Calculated properties

According to DD-r²SCANH with spin-orbit coupling, LuScAl2O6 (Pmc21) has a calculated band gap of 7.5 eV.
According to HSE06 hybrid DFT, ordered Hf$_{0.5}$Ti$_{0.5}$Cl$_2$ (Cm) has a calculated band gap of 1.3 eV.
According to HSE06+D3, CuScTe$_2$ (P3m1) has a calculated band gap of 0.8 eV.
According to r²SCAN+rVV10, LiSi$_2$N$_3$ (Cmc2$_1$) has a calculated band gap of 5.7 eV. Experimentally, LiSi2N3 (Cmc21) has an optical gap of 6.4 eV (the energy of exciton creation, at an unstated temperature, by diffuse reflectance).
According to HSE06 hybrid DFT, Li$_6$BeO$_4$ (Pban) has a calculated band gap of 7.2 eV.
At the r2SCAN meta-GGA level, Rb2GeIBr3 (Cm) shows a calculated band gap of 1.7 eV.
At the G0W0 with spin-orbit coupling level, zavaritskite (BiOF) shows a calculated band gap of 4.5 eV. In the lab, BiOF (P4/nmm) shows a band gap of 3.6 eV (direct).
According to HSE06 hybrid DFT, YF$_3$ (Cmcm) has a calculated band gap of 9.6 eV.
According to r2SCAN meta-GGA, NaTmHg$_4$Tl$_2$ (Amm2) (remark: 4f levels left out) has a calculated band gap of 0.0 eV.
According to r²SCAN+rVV10, TlCl (Cmcm) has a calculated band gap of 2.7 eV. Measurements on TlCl (Pm-3m) find a band gap of 3.22 eV (indirect).
At the r2SCAN meta-GGA level, TcIrAl2 (Fm-3m) shows a calculated band gap of 0.0 eV.
At the r2SCAN meta-GGA level, CaNb$_2$B$_6$ (P6/mmm) shows a calculated band gap of 0.0 eV.
At the G0W0 with spin-orbit coupling level, Na$_4$BaP$_2$ (R$\bar{3}$m) shows a calculated band gap of 2.0 eV.
According to HSE06 hybrid DFT, LiBO$_2$ (Cmc2$_1$) has a calculated band gap of 9.0 eV. When LiBO2 (P21/c) is measured, the optical gap is 7.56 eV (vacuum-UV transmission cutoff).
According to rev-vdW-DF2, TaICl6 (C2) has a calculated band gap of 1.7 eV.
According to DD-RSH-CAM with spin-orbit coupling, CdInAlTe$_4$ (I$\bar{4}$) has a calculated band gap of 1.6 eV.